crystal & space group & system & method & remark & highest zone-center phonon [cm⁻¹] & lab value \\
\hline
LaPb3 & Pm-3m & at 4 GPa & PET-OMAD-S (machine-learned potential) & without LO-TO splitting & 122 & - \\
CrB-type scandium monosilicide & - & - & DFT (PBEsol) & without LO-TO splitting & 400 & - \\
W2TaC3 & P-6m2, hexagonal & - & DFT (r2SCAN) & without LO-TO splitting & 717 & - \\
KLiSe & P4/nmm, tetragonal & in the KLiTe lattice & DFT (PBEsol) & without LO-TO splitting & 324 & - \\
lithium zinc antimonide & P4/nmm, tetragonal & - & SevenNet-0 (machine-learned potential) & without LO-TO splitting & 238 & - \\
Cu3Au-type ScPt3 & - & - & DFT (LDA) & without LO-TO splitting & 238 & - \\
AlB2-type YB2 & P6/mmm & - & DFT (PBEsol) & without LO-TO splitting & 626 & - \\
InAlO3 & R3m, rhombohedral & - & MACE-MPA-0 (machine-learned potential) & without LO-TO splitting & 620 & - \\
NaCl-type sodium bromide & - & under 2 GPa & PBEsol+D3(BJ) & without LO-TO splitting & 183 & NaBr (Fm-3m): highest zone-centre phonon = 135 cm⁻¹ (film, far-infrared transmission) \\
WMoN & R3m, rhombohedral & in the TaMoN lattice & DFT (r2SCAN) & without LO-TO splitting & 573 & - \\
half-Heusler titanium cobalt antimonide & F-43m, cubic & +2.4% biaxial strain parallel to (001), zero out-of-plane strain & DFT (PBEsol) & without LO-TO splitting & 247 & unstrained TiCoSb (half-Heusler, F-43m): highest zone-centre phonon = 264 cm⁻¹ (300 K, Raman spectroscopy) \\
Ta2RhAl5 & P4/mmm, tetragonal & - & DFT (r2SCAN) & without LO-TO splitting & 350 & - \\